First-principles data

crystal, symmetry, system, theory, remark, result, observed
zinc-blende CdTe, F-43m, -, DFT (LDA), -, computed energy band gap 0.63 eV, band gap = 1.5 eV (bulk)
Al₂Ga₂P₃As, Amm2, -, DFT-PBEsol, -, mean atomic volume 20.9 Å3/atom, -
demicheleite-(Cl) (BiSCl), Pnma, -, SevenNet-0+D3(BJ) (machine-learned potential), -, formation energy -0.83 eV per atom, "formation enthalpy = -208 kJ/mol, or -0.717 eV per atom (give or take 0.023, at 298 K, from decomposition pressures)"
BN, P6̄m2, "ultrathin sheet, 2 layers", DFT-HSE06, doubtful, electron affinity χ 0.86 eV, "BN (cubic, F-43m): electron affinity = -0.3 eV"
face-centered cubic Ru(1 1 0) surface, -, 9.3 Å film, optB86b-vdW, -, vacuum work function 4.58 eV, "Ru (hcp, P63/mmc): work function = 4.71 eV (298 K)"
BeGeAsP, Pm, -, PET-OMat-S (machine-learned potential), -, "shear modulus (VRH average) 49.85 GPa; E_Hill 121.3 GPa; frequency of the highest optical mode at Γ in the computed cell 552.2 1/cm; E_mix (ref. BeGeAs₂ and BeGeP₂, both R3m) 9.151 meV/atom", -
Ni3In2Bi2, C2/m, "(110) surface, 11.9 Å film", DFT-PBE, -, vacuum work function 4.14 eV, -
NaLiNb₂O₆, R3, -, DFT-PBE, -, crystallographic density Dx 4.402 g cm⁻³; average nearest-neighbor distance 1.960 Å; cell parameter a 5.394 Å; length of lattice vector c 14.00 Å; average bond length from Li to its 6 closest atoms 2.230 Å; average bond length from Na to its 6 closest atoms 2.424 Å, -
δ-TiN(0 0 1) surface, -, 18.8 Å film, DFT (LDA), -, average nearest-neighbor distance 2.052 Å; distance between the top and bottom atomic planes of the slab 16.79 Å; shortest interatomic distance 1.955 Å, -
SrCaTi2O6, I-42m, "neutral Ti-on-Ca antisite, 40-atom cell", DFT-PBE, -, computed largest gap near EF 2.383 eV; computed energy gap between occupied and unoccupied states 0.000 eV, -
InTe, P63/mmc, "sheet, 1 layer", HSE06@PBE, -, electron affinity χ 3.59 eV, -
NaSbSeTe, Pmn2₁, "neutral Seᵢ, 32-atom cell, from the pure elements", PBEsol+D3, doubtful: it includes the strain energy of another functional's geometry, formation energy E_f 0.99 eV, -
MnCoB₄, Pmm2, "Ga_{Co}, 1 in 4", DFT-PBE, -, density of states N(E) averaged over approximately EF ± 0.4 eV 0.381 states/eV per atom, -
ordered Ga₀.₅Al₀.₅N, Pmc2₁, "neutral V_{Al}, 32-atom cell, from the pure elements", PBE+D3(BJ), doubtful: it includes the strain energy of another functional's geometry, formation energy E_f 9.44 eV, -
TaWTe₄, P6̄m2, "Ga_{W}, 1 in 4", rev-vdW-DF2, -, cell parameter a 3.702 Å; length of lattice vector c 13.33 Å; average bond length at the dopant site (6 nearest neighbors) 2.819 Å; volume change per atom -0.380 %, -
WMoS2Se2, P-6m2, "neutral S vacancy, under -1.5% of biaxial strain in the (0001) plane (on the ordered crystal's own axes), 24-atom cell, from the pure elements", MACE-MPA-0+D3(BJ) (machine-learned potential), -, formation energy E_f 3.51 eV, -
CoCu3Sn4, P-3m1, -, DFT-PBEsol, -, density of states N(E) averaged over approximately EF ± 0.2 eV 0.412 states/eV per atom, -
ordered Ga₀.₅Al₀.₅, R3̄m, -, PBE+D3, doubtful: it includes the strain energy of another functional's geometry, formation energy 0.03 eV per atom, -
LiNiO₂(1 0 0) surface, C2/m, 7.1 Å film, PET-OMat-S (machine-learned potential), -, surface energy per unit area 1.20 J m⁻², -
MgPb, Pmma, -, EAM (force field), doubtful: it relaxed to a cell whose proportions differ from the given one's by over 8%, mean atomic volume 25.7 Å3/atom, -
Co₃B(0 0 1) surface, Pnma, 10.9 Å film, r2SCAN+rVV10, doubtful: it includes the strain energy of another functional's geometry, surface energy per unit area 3.06 J m⁻², -
RuPt₂RhNi₂, C2, -, DFT-PBE, -, density of states N(E) averaged over approximately EF ± 0.4 eV 1.498 states/eV per atom; near-EF spin polarization -8.72 %; maximum atom-resolved spin moment 0.475 μB, -
HfTi3O8, Immm, -, DFT-PBE, doubtful: it includes the strain energy of another functional's geometry, formation energy -3.14 eV per atom, -
C1b MnPtSb(1 1 0) surface, -, 11.0 Å film, r2SCAN+rVV10, doubtful: it includes the strain energy of another functional's geometry, surface energy per unit area 1.34 J m⁻², -
B₃As₂Sb, P3m1, "neutral V_{As} (site 1 of 2), 24-atom cell", DFT-HSE06, -, computed largest gap near EF 1.566 eV; computed energy gap between occupied and unoccupied states 1.566 eV; net spin magnetic moment per cell 1 μB; maximum atom-resolved spin moment 0.329 μB, -
hcp Pb(101̄0) surface, -, 17.9 Å film, rev-vdW-DF2, -, surface energy per unit area 0.47 J m⁻², Pb (Fm-3m): mean surface energy = 0.56 J/m² (generally measured just below the melting point)
Ir₃Rh, C2/m, -, DFT-PBEsol, -, shortest interatomic distance 2.688 Å, -
SnBiSbTe₄, R3m, "ultrathin sheet, 2 layers", DFT (LDA), doubtful, IP 4.34 eV, -
W₄Ag(1 1 0) surface, I4/mmm, 4.6 Å film, DFT-PBEsol, -, average nearest-neighbor distance 2.520 Å; distance between the top and bottom atomic planes of the slab 3.113 Å; shortest interatomic distance 2.431 Å, -
LiSrSb, Pnma, "Te_{Sb}, 1 in 8", PET-OMat-S (machine-learned potential), -, substitution energy -0.48 eV, -
TaNbCo4, F-43m, "neutral Co vacancy, 24-atom cell", DFT-PBE, -, density of states N(E) averaged over approximately EF ± 0.4 eV 1.553 states/eV per atom, -
PdCuSi₂Ge₂, R3m, -, PET-OMat-S (machine-learned potential), -, frequency of the highest optical mode at Γ in the computed cell 281.4 1/cm, -